## delafossite LaCuO2 (R-3m)
SCAN results
calculated smallest direct gap: 2.78 eV

## kotoite-type Ni3(BO3)2
r2SCAN+D3 results
remark: D3 may have made this false
atomic volume: 9.0 Å3/atom
experimental value: volume 9.07 Å³/atom (diffraction)

## Ti3AlC2 MAX phase
DFT-LDA results
compression modulus: 177 GPa
experimental value: bulk modulus 156 GPa (MAX phase)

## B2 NiAl
B3LYP results
cell parameter a: 2.891 Å
experimental value: a = 2.887 Å (298 K)

## Mn5Si3-type Zr5Si3 (P63/mcm)
r2SCAN0 results
atomic volume: 19.1 Å3/atom
experimental value: volume 18.71 Å³/atom (diffraction)

## Ruddlesden-Popper Ba2ZrS4
DFT (PBE) results
calculated band gap Eg: 0.62 eV

## B2 GdRh
r2SCANh results
m_spin(Gd): 7.15 μB
m_spin(Rh): 0.59 μB

## CdCl2-type MnCl2
DFT (PBEsol) results
atomic volume: 23.6 Å3/atom

## GdIn3 (Pm-3m, #221)
DFT (r2SCAN) results
atomic volume: 25.0 Å3/atom

## rock-salt CsF (Fm-3m)
vdW-DF-cx results
cell parameter a: 5.990 Å
experimental value: a = 6.01 Å (rock-salt, 298 K)

## SiI4 (Pa-3, #205)
B3LYP results
remark: it relaxed far from the starting structure
ΔEf: -0.47 eV per atom
experimental value: formation enthalpy -189.5 kJ/mol (298 K)

## Li2Mo2O5(SeO3)2 (Pmn21)
optB86b-vdW results
calculated smallest direct gap: 2.41 eV

## CoPt3 (Pm-3m)
vdW-DF2 results
m_spin(Co): 2.07 μB
m_spin(Pt): 0.32 μB
experimental value: ordered moment 1.64 μB (Cu3Au type, for Co, atomically ordered), ordered moment 0.26 μB (for Pt, polarized neutron diffraction)

## bunsenite (NiO)
LAK results
cell parameter a: 4.224 Å
experimental value: a = 4.17 Å (rock salt)

## rock-salt BaO
rev-vdW-DF2 results
remark: without LO-TO splitting
highest Γ-point phonon frequency: 101 cm⁻¹
experimental value: highest zone-centre phonon 146 cm⁻¹ (infrared TO mode)

## K4Nb6O17 (Pna21), on the r2SCAN structure
r2SCANh results
calculated band gap Eg: 4.13 eV
experimental value: band gap 3.4 eV (layered structure)

## rock-salt KBr (Fm-3m)
vdW-DF2 results
atomic volume: 37.3 Å3/atom
experimental value: volume 35.94 Å³/atom (diffraction)

## marcasite-type RuAs2 (Pnnm)
r2SCANh results
calculated band gap Eg: 1.00 eV
experimental value: band gap 0.69 eV (powder, temperature-dependent resistivity)

## zinc-blende AlP (F-43m)
vdW-DF3-opt2 results
remark: without LO-TO splitting
highest Γ-point phonon frequency: 432 cm⁻¹
experimental value: zone-centre TO phonon 54.6 meV (300 K)

## Sr (Fm-3m)
HSE06+D3 results
cell parameter a: 5.965 Å
experimental value: a = 6.08 Å (fcc)

## spinel CdCr2Se4 (Fd-3m), on the r2SCAN structure
PBE0 results
calculated band gap Eg: 1.92 eV
experimental value: band gap 1.3 eV (spinel, 298 K, approximate)

## Ce2O3 (P-3m1, #164)
optB86b-vdW results
ΔEf: -3.45 eV per atom
experimental value: formation enthalpy -429.31 kcal/mol (hexagonal, 298.15 K, oxygen bomb calorimetry)

## Bi2Mo3O12 (P21/c, #14)
r2SCAN+rVV10, corrected for spin-orbit coupling results
ΔEf: -1.88 eV per atom

## Bi12SiO20 (I23)
SCAN results
C33: 136 GPa
C44: 26.9 GPa
C66: 26.9 GPa
experimental value: C44 24.7 GPa (cubic, single crystal, 298 K)

## Cs3Bi2I6Cl3 (P-3m1)
vdW-DF-cx results
cell parameter a: 8.207 Å
cell parameter along the c axis: 9.939 Å
experimental value: a = 8.244, c = 10.034 Å (trigonal layered <111> halide perovskite, 300 K, synchrotron powder XRD refinement)

## SmPO4 (P21/c, #14)
DFT (r2SCAN) results
remark: of the electrons alone, at long wavelengths
n: 1.82
n_max − n_min: 0.0670

## monoclinic GaTe (C2/m), on the r2SCAN+rVV10 structure
r2SCANh results
calculated band gap Eg: 1.78 eV
experimental value: band gap 1.8 eV (0 K)

## claudetite (As2O3) (P21/c)
SCAN results
ΔEf: -1.29 eV per atom
experimental value: formation enthalpy -654.8 kJ/mol (monoclinic (claudetite), 298 K)

## pyrite-type MnSe2 (Pa-3, #205)
r2SCANh results
cell parameter a: 6.438 Å
experimental value: a = 6.43 Å (cubic)

## rock-salt KI, lattice parameters and atomic positions from r2SCAN+rVV10
DFT (r2SCAN) results
optical permittivity ε_opt: 2.78
experimental value: electronic permittivity 2.69 (NaCl type)

## Na2Ti3O7 (P21/m, #11)
HSEsol results
remark: without LO-TO splitting
highest Γ-point phonon frequency: 947 cm⁻¹

## NaCl-type RbI
DFT (PBEsol) results
modulus of elasticity in shear (isotropic): 5.30 GPa
orientation-averaged Young's modulus: 13.7 GPa
isotropic transverse contraction ratio: 0.294
C11: 27.4 GPa
C12: 2.9 GPa
C13: 2.9 GPa
experimental value: shear modulus 4.9 GPa (polycrystal, 298 K), Young's modulus 13 GPa (polycrystal, 298 K), Poisson's ratio 0.303 (rock salt, 298 K, Hill average of measured single-crystal constants, ultrasonic pulse), C11 25.8 GPa (295 K), C12 3.7 GPa (295 K)